tetragonal TaCo3Al2 [P4/mmm] by MACE-MPA-0 (machine-learned potential) => B_0 196 GPa
tetragonal YPd2P2 [P4/nmm] by DFT-r2SCAN => heat of formation -0.96 eV/atom
rhombohedral In2SSe2 [R3m], fixed Sb2SSe2 cell by GW (G0W0@r²SCAN) => calculated band gap 1.06 eV
rhombohedral SnGe11Si2 [R3m] by MACE-MPA-0 (machine-learned potential) => volume per atom 23.7 A^3/atom
Sn2Ge3SSe4 [R3m] by MACE-MPA-0 (machine-learned potential) => heat of formation -0.29 eV/atom
rhombohedral CH6BF4N3 [R3m], under an applied pressure of 1 GPa by HISS => calculated band gap 8.25 eV; vs experiment: CH6BF4N3 (R3m) at ambient pressure: optical gap = 6.42 eV (UV transmission cut-off edge)
trigonal ordered Mg0.5Cd0.5S0.25Se0.75 [P3m1] by DFT-PBEsol => heat of formation -0.91 eV/atom
cubic Cs2LiFeCl6 [Fm-3m] by DFT (LDA) (remark: not the ground state; doubtful) => hole eff. mass (directional harmonic avg.) 1.115 m_e